Computed values

B19 WIr (No. 51) by DFT (r2SCAN) => lattice constant a 4.460 angstrom, b 2.774 angstrom, c-axis lattice parameter 4.834 angstrom, mass density 20.88 g/cm³, mean nearest-neighbour distance 2.725 angstrom, minimum nearest-neighbour distance 2.725 angstrom; vs experimental value: a = 4.452, b = 2.76, c = 4.811 Å (diffraction, on the paper's own axes)
Mg4TiN4 (No. 215), C atom occupying a N lattice site, 25% C-doped by DFT (PBE) => lattice constant a 4.913 angstrom, doped-site bond distance d_avg, averaged over the 5 nearest neighbours 2.237 angstrom, volume change per atom 4.156 %